TaNb in Cmmm, (010) surface, 9.3 Å film | PBE | work function 4.81 eV
B1 SrS | PBE | calculated band gap 2.55 eV; vs measured: band gap 4.3 eV (rock salt, indirect)
GeO₂ in P6₄22 | PBE | volume 16.8 Å³/atom; vs measured: GeO2 (P42/mnm): volume 9.21 Å³/atom (diffraction)
GaSb in I-4m2, (100) surface, 16.4 Å film | LDA | density of states within about 0.2 eV of the Fermi level 0.397 states/eV per atom